First-principles data

Crystal, Symmetry, Case, Theory, Remark, Result, expt.
Ge2Si3, Cm, -1% biaxial strain in the (010) plane, Tersoff (force field), -, strain energy 2.603 meV atom⁻¹; avg. in-plane stress (+ = tension) -1.992 GPa, -
CsHgAs3O6, No. 146, -, GGA-PBEsol, -, lowest zone-centre optic mode frequency (negative when imaginary) 45.76 1/cm; average electronic part of the relative permittivity 4.550; long-wavelength index of refraction (isotropic average) 2.133, -
BaSrTi2O6, P4/mmm, +1% uniaxial strain along [001], rigid-ion Morse (force field), -, V/N 12.5 Å³/atom, -
B2 ScAg, Pm-3m, -, LAK, -, formation energy -0.13 eV atom⁻¹, formation enthalpy -52.5 kJ/mol
wurtzite gallium phosphide, -, -, GFN1-xTB (tight binding), without LO-TO splitting, highest-frequency Γ mode without LO–TO splitting 314 1/cm, GaP (F-43m): highest zone-centre phonon 364.8 cm⁻¹ (far-infrared ellipsometry)
FePdNi2, Pmm2, +1.5% shear strain between [010] and [100], GGA-PBEsol, -, theoretical bandgap energy 0.00 eV, -
HfW2Mo3N6, P-3m1, at 4 GPa, GGA-PBEsol, -, a 2.848 Å; length of lattice vector c 17.11 Å; ρ 12.68 g/cc; average distance from each atom to its closest neighbor 2.163 Å; shortest bond length from Mo to its first coordination sphere 2.150 Å; distance from molybdenum to the furthest atom in its first coordination sphere 2.186 Å, -
MgTiAgTl, No. 216, -, r²SCAN, -, formation energy 0.06 eV atom⁻¹, -
PdAg3, No. 187, -, LDA, -, incompressibility 158 GPa, -
L12 NbRu3, -, -, RPBE, -, V/N 15.0 Å³/atom, -
HgCdSTe, No. 156, -, MACE-MPA-0 (machine-learned potential), -, formation energy -0.30 eV atom⁻¹, -
ScCu2GaO4, No. 164, "+3% biaxial strain in the (0001) plane, other dimensions held", GGA-PBEsol, -, strain energy 17.51 meV atom⁻¹; avg. in-plane stress (+ = tension) 7.818 GPa, -
Al2TaNbO8, No. 30, -, r²SCAN, -, a 4.760 Å; cell length b 4.477 Å; length of lattice vector c 11.29 Å; ρ 6.290 g/cc; average distance from each atom to its closest neighbor 1.885 Å; shortest bond length from Al to its first coordination sphere 1.874 Å, -
stishovite (SiO2), P42/mnm, at 1.5 GPa, GGA-PBE, -, ρ 4.152 g/cc; average distance from each atom to its closest neighbor 1.773 Å; minimum nearest-neighbour distance for Si 1.773 Å, "SiO2 (stishovite, P42/mnm) at ambient pressure: density 4.28 g/cm³ (calculated from X-ray cell)"
indium monoselenide (InSe), -, isolated sheet, LDA, -, average in-plane Young's modulus Y_2D 25.12 N/m, -
pyrophanite (TiMnO3), R-3, -, LDA, not the ground state, total magnetic moment per atom 1.00 Bohr magnetons per atom, -